Formula, Space group, Case, Theory, Result, expt.
Cu2SiO4, #122, "(001) biaxial strain, ε = +1.6%", DFT (r2SCAN), cell length a 7.151 Å; ρ 4.643 g/cm3; average nearest-neighbor distance 1.721 Å; shortest bond length from Si to its first coordination sphere 1.629 Å; maximum distance from Si to its first-shell neighbors 1.629 Å; (001) out-of-plane strain -3.552 %, -
BiCdSrF, #129, under uniaxial strain of -2% in the [110] direction, hybrid DFT (HSE06), cell length a 4.507 Å; length of lattice vector c 9.751 Å; ρ 7.179 g/cm3; average nearest-neighbor distance 2.774 Å; shortest bond length from Cd to its first coordination sphere 2.983 Å; maximum distance from Cd to its first-shell neighbors 3.234 Å, -
AgLaOSe, #129, -, DFT (r2SCAN), cell length a 4.129 Å; length of lattice vector c 9.420 Å; ρ 7.068 g/cm3; average nearest-neighbor distance 2.582 Å; shortest bond length from O to its first coordination sphere 2.392 Å; maximum distance from O to its first-shell neighbors 2.392 Å, "a = 4.125, c = 9.3 Å"
Cd4MgTe5, #44, -, DFT (r2SCAN), cell length a 4.632 Å; b-axis lattice constant 23.12 Å; length of lattice vector c 6.529 Å; ρ 5.283 g/cm3; average nearest-neighbor distance 2.822 Å; mean interatomic distance between tellurium and its 4 nearest neighbouring atoms 2.832 Å, -
MnAg2GeS4, #82, -, DFT (r2SCAN), cell length a 5.734 Å; length of lattice vector c 10.74 Å; ρ 4.436 g/cm3; average nearest-neighbor distance 2.336 Å, -
ZrSi2C3, #25, -, DFT (r2SCAN), cell length a 3.224 Å; b-axis lattice constant 9.814 Å; length of lattice vector c 4.645 Å; ρ 4.146 g/cm3; average nearest-neighbor distance 1.947 Å, -
AgSeO3, #2, -, rVV10, cell length a 3.817 Å; b-axis lattice constant 5.925 Å; length of lattice vector c 7.819 Å; ρ 4.709 g/cm3; average nearest-neighbor distance 1.837 Å, -
Nb2Ta, #65, -, DFT (r2SCAN), cell length a 4.673 Å; b-axis lattice constant 14.01 Å; length of lattice vector c 3.306 Å; ρ 11.25 g/cm3; average nearest-neighbor distance 2.848 Å, -
SnHf2S2Se4, #156, under uniaxial strain of +2% in the [11-20] direction, r2SCAN+D3(BJ), cell length a 3.736 Å; length of lattice vector c 18.27 Å; ρ 6.359 g/cm3; average nearest-neighbor distance 2.618 Å; shortest bond length from Se to its first coordination sphere 2.656 Å; maximum distance from Se to its first-shell neighbors 2.697 Å, -
Al3CuFe2, #123, under uniaxial strain of -1.5% in the [110] direction, DFT (PBEsol), cell length a 2.875 Å; length of lattice vector c 8.560 Å; ρ 6.012 g/cm3; average nearest-neighbor distance 2.438 Å; shortest bond length from Al to its first coordination sphere 2.401 Å; maximum distance from Al to its first-shell neighbors 3.107 Å, -
In7PAs6, #160, -, DFT (r2SCAN), cell length a 4.300 Å; length of lattice vector c 73.70 Å; ρ 5.422 g/cm3; average nearest-neighbor distance 2.625 Å; shortest bond length from As to its first coordination sphere 2.637 Å; maximum distance from As to its first-shell neighbors 2.646 Å, -
Ca2SSe, #166, under uniaxial strain of -0.75% in the [0001] direction, DFT (r2SCAN), cell length a 4.124 Å; length of lattice vector c 20.03 Å; ρ 3.227 g/cm3; average nearest-neighbor distance 2.892 Å; shortest bond length from Ca to its first coordination sphere 2.875 Å; maximum distance from Ca to its first-shell neighbors 2.942 Å, -
Rb4HClBr2, P2/m, -2% uniaxial strain along [001], hybrid DFT (HSE06), cell length a 8.254 Å; b-axis lattice constant 4.762 Å; length of lattice vector c 8.071 Å; ρ 2.984 g/cm3; average nearest-neighbor distance 3.271 Å; shortest bond length from Cl to its first coordination sphere 3.285 Å, -
ScAgTiS4, Imma, -, DFT (r2SCAN), cell length a 7.278 Å; b-axis lattice constant 7.552 Å; length of lattice vector c 10.52 Å; ρ 3.780 g/cm3; average nearest-neighbor distance 2.466 Å, -
ZnAu2SiS4, #31, "(001) biaxial strain, ε = -3.6%", hybrid DFT (HSE06), cell length a 7.180 Å; b-axis lattice constant 7.043 Å; length of lattice vector c 6.547 Å; ρ 6.176 g/cm3; average nearest-neighbor distance 2.215 Å; shortest bond length from S to its first coordination sphere 2.126 Å, -
SnPd5, #12, "(010) biaxial strain, ε = -1.5%", DFT (r2SCAN), cell length a 8.557 Å; b-axis lattice constant 4.125 Å; length of lattice vector c 5.489 Å; ρ 11.65 g/cm3; average nearest-neighbor distance 2.728 Å; shortest bond length from Pd to its first coordination sphere 2.726 Å, -